First-principles data

compound; space group; system; method; remark; ω_max(Γ) [cm^-1]; experiment
CO2; Pbcn; at 1.5 GPa; CHGNet 0.3.0+D3(BJ) (machine-learned potential); without LO-TO splitting; 2375; CO2 (alpha-CO2 (cubic), Pa-3): highest zone-centre phonon 2344 cm⁻¹ (film, 65 K, infrared transmission spectroscopy)
Hg4As3P5; P1; -; PET-OMat-S+D3(BJ) (machine-learned potential); without LO-TO splitting; 438; -
In4AlN2Sb3; Imm2; -; PBEsol; without LO-TO splitting; 612; -
Ag2GeTe3; Cmc2_1; -; SevenNet-0 (machine-learned potential); without LO-TO splitting; 212; -
Al2Pt3Cu2; R3m; -; EAM (force field); "doubtful: it relaxed to a cell whose proportions differ from the given one's by over 8%; without LO-TO splitting"; 282; -
Al2B2P3Sb; R3m; -; PET-MAD-S 1.6 (machine-learned potential); without LO-TO splitting; 748; -
Li7Cu; Fm-3m; -; SevenNet-0 (machine-learned potential); without LO-TO splitting; 311; -
Ir4Al5; P-1; -; PBEsol; "doubtful: it relaxed to a cell whose proportions differ from the given one's by over 8%; without LO-TO splitting"; 418; -
Pb3MgSe4; I4/mmm; -; MACE-MPA-0 (machine-learned potential); without LO-TO splitting; 200; -
C4H12Br4FeP; F-43m; under biaxial strain of +2% in the (001) plane; SevenNet-l3i5+D3(BJ) (machine-learned potential); without LO-TO splitting; 3046; -
C10H10Br6IN2P; C2/m; -; r2SCAN+D3(BJ); without LO-TO splitting; 3209; -
InCuTiCl6; P312; -; SevenNet-l3i5 (machine-learned potential); without LO-TO splitting; 287; -
Al5As4Sb; Imm2; -; GFN1-xTB (tight binding); without LO-TO splitting; 369; -
Cr3AlN2; P6_3/mmc; -; PBEsol; without LO-TO splitting; 635; -
KAlZr2O6; Pmmm; -; SevenNet-l3i5+D3(BJ) (machine-learned potential); without LO-TO splitting; 895; -
AlNbF8; Amm2; -; PBEsol; without LO-TO splitting; 864; -
Ag15P4S16Cl3; I-43d; +3% biaxial strain in the (110) plane, other dimensions held; PBEsol; without LO-TO splitting; 509; -
Sr2InBi5; Cmmm; -; HSE03; without LO-TO splitting; 129; -
Sr4Ga6O12S; I-43m; -; SevenNet-l3i5 (machine-learned potential); without LO-TO splitting; 746; -
NiCuAl4; P3m1; -; PET-OMat-S (machine-learned potential); without LO-TO splitting; 353; -
Ta2Co3Al; Cmmm; -; MACE-MPA-0 (machine-learned potential); without LO-TO splitting; 357; -
BaTa4O6; P4/mmm; -; PBEsol; without LO-TO splitting; 595; -
Ga3AlSbAs3; P3m1; -; PET-OMat-S (machine-learned potential); without LO-TO splitting; 340; -
YCo2Zn; Pmma; -; SevenNet-0 (machine-learned potential); without LO-TO splitting; 250; -